Relaxed structures from a DFT study of K on Bi's site in Bi2Se3 (R-3m)

They can include metastable forms and reference structures, such as a clean host or a free molecule. Learned potentials proposed many of the starting structures, and made any amorphous part.

A periodic cell (Bi19KSe30, charge -2), relaxed in r2SCAN+rVV10:
50
Lattice="-10.3616 3.5894 0 -4.1447 -4.7858 -9.76 -6.217 -5.9823 9.76" pbc="T T T"
Bi -12.467 -2.414 -7.882
Bi -8.299 -2.347 -7.856
Se -14.514 -3.597 -6.285
Se -10.378 -3.528 -6.308
Se -6.21 -3.532 -6.311
Se -12.48 -0.042 -6.318
Se -16.581 -4.776 -3.505
Se -12.435 -4.778 -3.495
Se -8.301 -4.761 -3.457
Se -14.531 -1.191 -3.473
Se -10.399 -1.21 -3.482
Se -6.217 -1.228 -3.472
Bi -18.664 -5.998 -1.96
Bi -14.519 -5.954 -1.931
Bi -10.368 -5.97 -1.945
Bi -6.208 -5.971 -1.904
Bi -12.441 -2.38 -1.903
Bi -8.268 -2.393 -1.879
Bi -4.152 -2.406 -1.878
Bi -10.394 1.163 -1.918
Se -14.539 -3.646 -0.06
Se -8.275 0.024 -0.058
Se -16.584 -7.196 -0.039
Se -12.446 -7.192 -0.038
Se -8.293 -7.171 -0.021
Se -10.393 -3.594 -0.025
Se -6.287 -3.581 -0.013
Se -12.379 0.015 -0.032
Se -4.134 0.025 -0.013
Bi -10.374 -8.385 1.877
Bi -8.249 -4.844 1.98
Bi -16.613 -4.744 1.964
Bi -12.414 -4.729 1.967
Bi -10.347 -1.26 1.968
K -14.499 -1.204 1.993
Bi -6.154 -1.19 1.957
Bi -2.121 -1.194 1.953
Se -10.401 -6.03 3.455
Se -14.518 -5.944 3.494
Se -8.208 -2.392 3.49
Se -6.442 -6.119 3.583
Se -12.174 -2.506 3.572
Se -4.126 -2.117 3.557
Se -14.497 -3.579 6.232
Se -6.212 -3.596 6.246
Se -8.354 -7.229 6.296
Se -10.323 -3.635 6.27
Bi -12.45 -4.776 7.8
Bi -8.302 -4.79 7.817
Se -16.548 -2.394 9.71

A periodic cell (Bi19KSe30), relaxed in r2SCAN+rVV10:
50
Lattice="-10.3616 3.5894 0 -4.1447 -4.7858 -9.76 -6.217 -5.9823 9.76" pbc="T T T"
Bi -12.494 -2.426 -7.851
Bi -8.243 -2.39 -7.824
Se -10.367 -3.502 -6.305
Se -6.185 -3.536 -6.308
Se -12.435 0.009 -6.342
Se -14.531 -3.619 -6.242
Se -16.574 -4.776 -3.5
Se -12.393 -4.773 -3.5
Se -14.536 -1.175 -3.486
Se -10.378 -1.202 -3.493
Se -6.198 -1.197 -3.484
Se -8.291 -4.708 -3.439
Bi -18.673 -6.058 -2.053
Bi -14.469 -5.938 -1.963
Bi -12.454 -2.332 -1.967
Bi -6.219 -5.984 -1.879
Bi -10.342 -5.828 -1.867
Bi -8.244 -2.355 -1.885
Bi -10.392 1.15 -1.89
Bi -4.177 -2.455 -1.821
Se -12.433 -7.21 -0.076
Se -14.521 -3.655 -0.086
Se -10.359 -3.715 -0.088
Se -8.282 -7.145 -0.01
Se -16.635 -7.023 0.034
Se -6.315 -3.569 0.031
Se -12.395 -0.011 -0.048
Se -4.113 0.036 0.003
Se -8.279 0.058 -0.032
Bi -10.345 -8.366 1.825
Bi -16.591 -4.884 1.824
Bi -12.434 -4.77 1.945
K -14.523 -1.222 2.016
Bi -10.395 -1.196 2.007
Bi -6.148 -1.169 1.978
Bi -2.129 -1.187 1.952
Bi -8.256 -4.727 2.103
Se -10.406 -6.037 3.443
Se -14.541 -5.95 3.462
Se -8.266 -2.294 3.518
Se -12.177 -2.538 3.553
Se -4.12 -2.093 3.57
Se -6.431 -5.702 4.042
Se -6.287 -4.079 5.791
Se -14.441 -3.637 6.241
Se -8.416 -7.305 6.321
Se -10.348 -3.667 6.262
Bi -8.341 -4.892 7.757
Bi -12.425 -4.838 7.782
Se -16.538 -2.407 9.697

A periodic cell (Bi19KSe30), relaxed in r2SCAN+rVV10 with forces of up to 0.10 eV/Å left:
50
Lattice="-10.3616 3.5894 0 -4.1447 -4.7858 -9.76 -6.217 -5.9823 9.76" pbc="T T T"
Bi -12.466 -2.428 -7.894
Bi -8.338 -2.389 -7.92
Se -10.465 -3.553 -6.367
Se -6.276 -3.556 -6.366
Se -14.546 -3.6 -6.33
Se -12.526 -0.073 -6.346
Se -16.613 -4.725 -3.559
Se -12.491 -4.763 -3.525
Se -8.358 -4.776 -3.512
Se -10.419 -1.263 -3.531
Se -6.279 -1.279 -3.503
Se -14.553 -1.184 -3.508
Bi -18.652 -5.992 -2.035
Bi -10.407 -5.955 -1.974
Bi -14.578 -5.86 -1.965
Bi -6.25 -5.939 -1.951
Bi -10.449 1.064 -1.966
Bi -8.304 -2.456 -1.898
Bi -12.467 -2.371 -1.93
Bi -4.183 -2.43 -1.882
Se -16.678 -7.238 -0.114
Se -8.335 -7.201 -0.076
Se -14.584 -3.689 -0.116
Se -8.362 -0.009 -0.07
Se -4.174 0.039 -0.097
Se -12.495 -7.135 -0.01
Se -10.432 -3.618 -0.025
Se -6.255 -3.633 -0.004
Se -12.429 -0.024 -0.032
Bi -10.416 -8.433 1.83
Bi -8.232 -4.887 1.896
Bi -16.662 -4.809 1.905
Bi -6.13 -1.219 1.859
Bi -2.177 -1.23 1.893
Bi -12.397 -4.917 1.956
Bi -10.234 -1.265 1.993
K -14.327 -1.358 2.167
Se -10.398 -6.117 3.415
Se -14.554 -6.011 3.444
Se -8.157 -2.407 3.439
Se -6.465 -6.177 3.518
Se -4.167 -2.141 3.509
Se -11.911 -2.715 3.975
Se -10.64 -3.521 5.838
Se -8.373 -7.236 6.245
Se -14.62 -3.642 6.187
Se -6.241 -3.61 6.194
Bi -8.217 -4.885 7.721
Bi -12.558 -4.806 7.666
Se -6.368 -5.922 9.512

A periodic cell (Bi37KSe57), relaxed in r2SCAN+rVV10:
95
Lattice="-4.1447 9.5717 -9.76 -14.5063 3.5894 0 -4.1447 11.9646 9.76" pbc="T T T"
Bi -16.587 11.93 -7.887
Bi -12.448 11.94 -7.909
Bi -8.308 11.939 -7.883
Se -4.161 7.179 -6.352
Se -6.23 10.729 -6.341
Se -14.512 10.758 -6.346
Se -10.381 10.763 -6.342
Se -16.571 14.301 -6.316
Se -12.458 14.276 -6.339
Se -8.274 14.293 -6.293
Se -10.345 6.011 -3.488
Se -6.183 6.009 -3.47
Se -8.243 9.545 -3.456
Se -16.573 9.6 -3.454
Se -12.416 9.568 -3.475
Se -14.52 13.099 -3.463
Se -10.356 13.113 -3.479
Se -6.211 13.109 -3.471
Se -16.562 16.677 -3.465
Se -12.468 16.7 -3.534
Se -8.353 16.719 -3.52
Se -4.13 9.555 -3.428
Bi -8.241 4.814 -1.953
Bi -12.444 4.859 -1.959
Bi -10.39 15.52 -1.994
Bi -6.326 15.516 -1.996
Bi -16.422 19.066 -1.961
Bi -12.384 19.117 -2.047
Bi -8.288 19.158 -1.951
Bi -4.128 4.835 -1.9
Bi -14.497 8.423 -1.913
Bi -10.312 8.384 -1.934
Bi -12.4 11.935 -1.935
Bi -8.223 11.908 -1.9
Bi -18.624 15.523 -1.852
Bi -14.523 15.458 -1.922
Bi -6.151 8.378 -1.845
Bi -16.576 11.963 -1.85
Se -14.569 18.043 -0.188
Se -6.221 3.542 -0.057
Se -10.374 3.551 -0.092
Se -8.266 14.405 -0.104
Se -18.625 17.966 -0.053
Se -10.386 17.957 -0.084
Se -20.721 21.54 -0.081
Se -16.608 21.521 -0.109
Se -12.418 21.538 -0.087
Se -2.05 3.627 0.046
Se -4.13 7.11 0.001
Se -12.425 7.191 0.004
Se -8.284 7.154 0.009
Se -14.5 10.777 0.047
Se -10.357 10.754 0.007
Se -6.194 10.752 0.017
Se -12.431 14.326 0.048
Se -16.53 14.365 0.009
Bi -8.269 16.779 1.844
Bi -10.386 20.332 1.845
Bi -14.545 20.383 1.843
Bi -14.488 5.888 1.885
Bi -10.356 5.967 1.922
Bi -12.39 9.539 1.87
Bi -10.246 13.13 1.869
Bi -6.124 13.151 1.927
Bi -16.646 16.748 1.924
Bi -12.394 16.751 1.933
Bi -18.656 20.346 1.856
Bi -6.226 6.001 1.962
Bi -16.49 9.422 1.985
Bi -8.191 9.504 1.967
Bi -14.33 13.16 1.964
K -3.912 9.444 2.213
Se -14.441 8.228 3.444
Se -10.372 8.331 3.437
Se -12.269 11.988 3.435
Se -14.462 15.59 3.449
Se -10.35 15.588 3.412
Se -6.241 15.61 3.402
Se -16.556 19.203 3.397
Se -12.461 19.171 3.398
Se -8.219 11.952 3.464
Se -6.398 8.207 3.59
Se -18.629 15.846 3.551
Se -15.965 11.651 3.983
Se -14.804 10.913 5.9
Se -10.335 10.749 6.22
Se -6.168 10.812 6.207
Se -12.43 14.404 6.242
Se -8.281 14.367 6.257
Se -16.611 14.452 6.255
Se -18.657 18.037 6.286
Bi -10.338 13.186 7.795
Bi -6.227 13.165 7.766
Bi -14.532 13.283 7.758
Se -4.141 11.927 9.687

A periodic cell (Bi37KSe57, charge -2), relaxed in r2SCAN+rVV10:
95
Lattice="-4.1447 9.5717 -9.76 -14.5063 3.5894 0 -4.1447 11.9646 9.76" pbc="T T T"
Bi -16.588 11.952 -7.834
Bi -12.434 11.959 -7.833
Bi -8.291 11.992 -7.832
Se -4.153 7.174 -6.278
Se -14.51 10.772 -6.266
Se -10.356 10.782 -6.274
Se -6.225 10.765 -6.278
Se -16.6 14.337 -6.271
Se -12.472 14.312 -6.263
Se -8.291 14.368 -6.238
Se -10.352 5.985 -3.478
Se -6.214 5.988 -3.467
Se -16.575 9.592 -3.456
Se -12.433 9.58 -3.47
Se -8.277 9.566 -3.466
Se -6.194 13.145 -3.464
Se -14.531 13.158 -3.452
Se -10.382 13.167 -3.492
Se -12.458 16.736 -3.457
Se -8.261 16.744 -3.503
Se -4.148 9.571 -3.445
Se -16.582 16.726 -3.444
Bi -8.292 19.132 -1.954
Bi -12.431 4.788 -1.934
Bi -8.272 4.784 -1.923
Bi -4.138 4.814 -1.893
Bi -14.51 8.388 -1.898
Bi -10.351 8.39 -1.921
Bi -6.196 8.383 -1.865
Bi -16.583 11.98 -1.861
Bi -12.416 11.981 -1.917
Bi -8.261 11.954 -1.896
Bi -18.637 15.534 -1.86
Bi -14.518 15.531 -1.866
Bi -10.369 15.536 -1.935
Bi -6.211 15.541 -1.928
Bi -16.552 19.124 -1.899
Bi -12.43 19.113 -1.939
Se -10.366 3.578 -0.002
Se -6.224 3.553 -0.016
Se -2.07 3.562 -0.01
Se -4.158 7.104 -0.025
Se -12.431 7.169 0.005
Se -8.304 7.157 0.01
Se -14.507 10.782 0.025
Se -10.378 10.767 -0.011
Se -6.278 10.789 -0.025
Se -16.534 14.38 0.003
Se -12.385 14.361 0.005
Se -8.281 14.377 -0.022
Se -18.643 17.949 0.024
Se -14.457 17.96 0.018
Se -10.358 17.952 -0.001
Se -20.708 21.532 0
Se -16.573 21.524 0.004
Se -12.414 21.55 -0.003
Se -22.786 25.104 -0.008
Bi -14.517 5.971 1.92
Bi -10.374 5.963 1.943
Bi -12.419 9.56 1.935
Bi -10.318 13.136 1.925
Bi -12.451 16.719 1.929
Bi -8.297 16.738 1.914
Bi -18.647 20.346 1.94
Bi -14.497 20.341 1.926
Bi -10.371 20.329 1.919
Bi -6.241 6.024 2.003
Bi -8.249 9.516 2.001
Bi -16.553 9.62 2.004
K -4.142 9.559 1.987
Bi -14.527 13.109 2.004
Bi -6.153 13.148 2.002
Bi -16.628 16.738 2.004
Se -14.482 8.329 3.488
Se -10.401 8.349 3.498
Se -8.261 11.938 3.518
Se -12.363 11.953 3.488
Se -14.504 15.548 3.523
Se -10.346 15.535 3.484
Se -6.237 15.593 3.489
Se -12.43 19.135 3.486
Se -16.548 19.191 3.494
Se -6.431 8.237 3.597
Se -16.344 11.834 3.61
Se -18.641 15.802 3.606
Se -14.451 10.737 6.301
Se -10.357 10.74 6.276
Se -6.191 10.755 6.257
Se -8.281 14.331 6.267
Se -16.562 14.353 6.266
Se -12.419 14.351 6.272
Se -18.638 17.994 6.296
Bi -14.488 13.145 7.826
Bi -10.334 13.161 7.826
Bi -6.221 13.169 7.823

A periodic cell (Bi37KSe57), relaxed in r2SCAN+rVV10:
95
Lattice="-4.1447 9.5717 -9.76 -14.5063 3.5894 0 -4.1447 11.9646 9.76" pbc="T T T"
Bi -16.582 11.938 -7.88
Bi -12.441 11.947 -7.893
Bi -8.298 11.943 -7.869
Se -4.157 7.181 -6.331
Se -6.226 10.731 -6.314
Se -14.514 10.763 -6.324
Se -10.377 10.762 -6.315
Se -16.575 14.302 -6.295
Se -12.456 14.282 -6.304
Se -8.274 14.298 -6.272
Se -10.346 6.012 -3.518
Se -6.186 6.009 -3.488
Se -8.249 9.548 -3.476
Se -16.568 9.598 -3.471
Se -12.415 9.568 -3.493
Se -14.516 13.101 -3.486
Se -10.361 13.114 -3.491
Se -6.204 13.101 -3.487
Se -16.558 16.68 -3.487
Se -12.462 16.698 -3.512
Se -8.352 16.717 -3.544
Se -4.125 9.55 -3.444
Bi -8.252 4.812 -1.962
Bi -12.446 4.852 -1.978
Bi -10.389 15.514 -1.994
Bi -6.307 15.521 -2.019
Bi -16.43 19.061 -1.966
Bi -12.391 19.118 -2.046
Bi -8.296 19.16 -1.963
Bi -4.134 4.835 -1.91
Bi -14.498 8.417 -1.92
Bi -10.321 8.377 -1.946
Bi -6.159 8.375 -1.856
Bi -12.409 11.932 -1.936
Bi -8.225 11.908 -1.903
Bi -16.577 11.962 -1.859
Bi -18.621 15.514 -1.855
Bi -14.523 15.454 -1.933
Se -14.57 18.031 -0.188
Se -6.221 3.539 -0.063
Se -10.37 3.55 -0.092
Se -8.243 14.404 -0.104
Se -18.631 17.964 -0.051
Se -10.383 17.959 -0.086
Se -20.723 21.54 -0.086
Se -16.6 21.521 -0.101
Se -12.418 21.544 -0.086
Se -2.051 3.624 0.042
Se -4.13 7.113 -0.002
Se -12.421 7.185 0.005
Se -8.288 7.152 0.006
Se -10.364 10.761 0.007
Se -6.193 10.753 0.012
Se -16.529 14.364 0.007
Se -14.497 10.777 0.057
Se -12.452 14.324 0.052
Bi -14.485 5.899 1.899
Bi -10.348 5.965 1.935
Bi -12.381 9.533 1.882
Bi -10.245 13.131 1.885
Bi -6.123 13.152 1.935
Bi -12.391 16.744 1.945
Bi -16.64 16.757 1.928
Bi -8.263 16.779 1.854
Bi -10.377 20.335 1.858
Bi -18.652 20.354 1.868
Bi -14.535 20.384 1.86
Bi -6.219 5.998 1.964
Bi -16.495 9.435 1.986
Bi -8.193 9.51 1.969
Bi -14.351 13.157 1.981
K -3.919 9.449 2.206
Se -10.351 15.587 3.44
Se -6.242 15.61 3.425
Se -16.563 19.213 3.423
Se -12.453 19.164 3.425
Se -14.45 8.241 3.47
Se -10.368 8.329 3.465
Se -12.274 11.989 3.457
Se -8.224 11.957 3.481
Se -14.471 15.591 3.471
Se -6.4 8.207 3.574
Se -18.623 15.835 3.561
Se -16.032 11.659 3.998
Se -14.752 10.921 5.864
Se -10.341 10.739 6.197
Se -6.169 10.804 6.183
Se -16.602 14.444 6.221
Se -12.431 14.405 6.218
Se -8.282 14.366 6.23
Se -18.649 18.038 6.256
Bi -6.229 13.167 7.745
Bi -14.533 13.275 7.743
Bi -10.345 13.182 7.781
Se -4.14 11.935 9.684

A periodic cell (Bi19KSe30), relaxed in HSE06 with forces of up to 0.16 eV/Å left:
50
Lattice="-10.3616 3.5894 0 -4.1447 -4.7858 -9.76 -6.217 -5.9823 9.76" pbc="T T T"
Bi -12.447 -2.424 -7.896
Bi -8.334 -2.385 -7.936
Se -14.529 -3.606 -6.37
Se -6.277 -3.556 -6.406
Se -10.458 -3.545 -6.399
Se -12.521 -0.067 -6.382
Se -12.491 -4.758 -3.484
Se -8.361 -4.784 -3.47
Se -16.613 -4.723 -3.527
Se -10.425 -1.268 -3.491
Se -6.297 -1.275 -3.464
Se -14.56 -1.187 -3.461
Bi -18.648 -5.998 -2.024
Bi -10.405 -5.951 -1.955
Bi -14.591 -5.853 -1.971
Bi -6.249 -5.944 -1.929
Bi -8.315 -2.463 -1.891
Bi -12.472 -2.377 -1.914
Bi -4.188 -2.42 -1.88
Bi -10.457 1.053 -1.948
Se -16.67 -7.237 -0.119
Se -8.334 -7.2 -0.07
Se -14.589 -3.716 -0.132
Se -8.369 -0.013 -0.068
Se -4.169 0.035 -0.089
Se -12.494 -7.127 -0.001
Se -10.44 -3.62 -0.031
Se -6.271 -3.624 -0.01
Se -12.425 -0.01 -0.049
Bi -10.414 -8.425 1.832
Bi -6.12 -1.214 1.848
Bi -12.385 -4.948 1.944
Bi -8.232 -4.899 1.878
Bi -16.662 -4.809 1.891
Bi -2.18 -1.221 1.885
Bi -10.197 -1.268 1.992
K -14.339 -1.359 2.148
Se -10.393 -6.116 3.399
Se -14.551 -6.009 3.408
Se -8.145 -2.411 3.413
Se -6.485 -6.19 3.492
Se -4.165 -2.118 3.489
Se -11.897 -2.724 3.967
Se -10.688 -3.496 5.819
Se -14.615 -3.629 6.205
Se -6.233 -3.614 6.234
Se -8.366 -7.24 6.273
Bi -8.187 -4.909 7.748
Bi -12.584 -4.788 7.654
Se -6.369 -5.912 9.506

A periodic cell (Bi19KSe30, charge -2), relaxed in HSE06:
50
Lattice="-10.3616 3.5894 0 -4.1447 -4.7858 -9.76 -6.217 -5.9823 9.76" pbc="T T T"
Bi -12.461 -2.412 -7.897
Bi -8.297 -2.343 -7.873
Se -10.369 -3.53 -6.355
Se -6.212 -3.535 -6.363
Se -12.48 -0.033 -6.364
Se -14.51 -3.601 -6.334
Se -16.579 -4.778 -3.453
Se -12.438 -4.779 -3.44
Se -8.306 -4.766 -3.409
Se -14.531 -1.195 -3.417
Se -10.41 -1.205 -3.437
Se -6.225 -1.228 -3.416
Bi -18.664 -6.003 -1.944
Bi -14.523 -5.961 -1.917
Bi -10.371 -5.966 -1.927
Bi -6.213 -5.972 -1.887
Bi -12.436 -2.379 -1.886
Bi -8.281 -2.39 -1.869
Bi -4.15 -2.4 -1.87
Bi -10.388 1.166 -1.906
Se -14.54 -3.661 -0.069
Se -8.277 0.028 -0.065
Se -16.581 -7.2 -0.041
Se -12.446 -7.196 -0.041
Se -8.295 -7.171 -0.021
Se -10.397 -3.592 -0.031
Se -6.302 -3.573 -0.024
Se -12.364 0.026 -0.045
Se -4.133 0.026 -0.013
Bi -10.375 -8.381 1.864
Bi -16.617 -4.751 1.945
Bi -12.397 -4.735 1.949
Bi -6.158 -1.186 1.944
Bi -2.119 -1.192 1.939
Bi -8.254 -4.851 1.961
Bi -10.34 -1.269 1.954
K -14.495 -1.207 1.978
Se -10.396 -6.025 3.42
Se -14.513 -5.934 3.443
Se -6.47 -6.139 3.549
Se -12.142 -2.529 3.541
Se -8.208 -2.4 3.45
Se -4.129 -2.087 3.521
Se -8.348 -7.225 6.341
Se -14.488 -3.574 6.269
Se -10.329 -3.641 6.307
Se -6.215 -3.595 6.299
Bi -12.454 -4.769 7.818
Bi -8.313 -4.783 7.833
Se -16.544 -2.39 9.709

A periodic cell (Bi19KSe30), relaxed in DD-RSH-CAM:
50
Lattice="-10.3616 3.5894 0 -4.1447 -4.7858 -9.76 -6.217 -5.9823 9.76" pbc="T T T"
Bi -12.451 -2.423 -7.891
Bi -8.335 -2.384 -7.929
Se -14.533 -3.606 -6.354
Se -6.276 -3.556 -6.392
Se -10.458 -3.547 -6.385
Se -12.518 -0.062 -6.369
Se -12.492 -4.763 -3.499
Se -8.36 -4.785 -3.484
Se -16.612 -4.728 -3.539
Se -10.425 -1.269 -3.503
Se -6.294 -1.274 -3.476
Se -14.56 -1.188 -3.475
Bi -18.652 -5.997 -2.029
Bi -10.406 -5.952 -1.96
Bi -14.588 -5.861 -1.975
Bi -10.451 1.059 -1.956
Bi -6.248 -5.947 -1.934
Bi -8.316 -2.461 -1.897
Bi -12.474 -2.381 -1.92
Bi -4.187 -2.42 -1.886
Se -16.673 -7.235 -0.115
Se -8.334 -7.202 -0.07
Se -14.586 -3.714 -0.131
Se -8.365 -0.011 -0.067
Se -4.169 0.034 -0.086
Se -12.495 -7.131 -0.004
Se -10.436 -3.62 -0.032
Se -6.268 -3.625 -0.012
Se -12.425 -0.013 -0.05
Bi -10.414 -8.422 1.835
Bi -12.389 -4.938 1.946
Bi -8.23 -4.896 1.885
Bi -16.657 -4.807 1.896
Bi -6.126 -1.218 1.855
Bi -2.179 -1.224 1.893
Bi -10.208 -1.268 1.992
K -14.34 -1.36 2.144
Se -10.393 -6.11 3.409
Se -14.549 -6.005 3.422
Se -8.152 -2.411 3.427
Se -6.476 -6.185 3.505
Se -4.167 -2.132 3.5
Se -11.904 -2.717 3.97
Se -10.677 -3.496 5.822
Se -14.608 -3.632 6.191
Se -6.239 -3.615 6.22
Se -8.365 -7.238 6.261
Bi -8.199 -4.903 7.741
Bi -12.577 -4.79 7.657
Se -6.371 -5.914 9.509

A periodic cell (Bi19KSe30, charge -2), relaxed in DD-RSH-CAM:
50
Lattice="-10.3616 3.5894 0 -4.1447 -4.7858 -9.76 -6.217 -5.9823 9.76" pbc="T T T"
Bi -12.461 -2.412 -7.891
Bi -8.297 -2.343 -7.868
Se -12.478 -0.032 -6.351
Se -14.509 -3.6 -6.316
Se -10.369 -3.53 -6.341
Se -6.212 -3.535 -6.35
Se -16.58 -4.779 -3.468
Se -12.439 -4.78 -3.456
Se -8.305 -4.767 -3.424
Se -14.532 -1.197 -3.432
Se -10.409 -1.206 -3.449
Se -6.225 -1.227 -3.43
Bi -18.665 -6.002 -1.95
Bi -14.523 -5.963 -1.922
Bi -10.371 -5.966 -1.932
Bi -6.214 -5.972 -1.892
Bi -12.437 -2.38 -1.891
Bi -8.281 -2.391 -1.874
Bi -4.15 -2.401 -1.875
Bi -10.387 1.168 -1.911
Se -14.54 -3.658 -0.07
Se -8.277 0.027 -0.063
Se -16.582 -7.198 -0.039
Se -12.446 -7.194 -0.04
Se -8.294 -7.172 -0.02
Se -10.396 -3.593 -0.028
Se -6.299 -3.574 -0.023
Se -12.367 0.023 -0.045
Se -4.134 0.025 -0.011
Bi -10.374 -8.381 1.868
Bi -6.159 -1.189 1.949
Bi -2.117 -1.195 1.944
Bi -8.252 -4.849 1.967
Bi -16.613 -4.749 1.95
Bi -12.401 -4.733 1.955
Bi -10.342 -1.266 1.959
K -14.495 -1.207 1.981
Se -10.396 -6.023 3.433
Se -14.513 -5.933 3.461
Se -8.21 -2.397 3.467
Se -4.129 -2.094 3.533
Se -6.461 -6.133 3.562
Se -12.15 -2.523 3.552
Se -8.347 -7.226 6.325
Se -14.49 -3.575 6.253
Se -10.329 -3.641 6.291
Se -6.216 -3.597 6.282
Bi -12.454 -4.769 7.812
Bi -8.312 -4.784 7.827
Se -16.546 -2.391 9.711
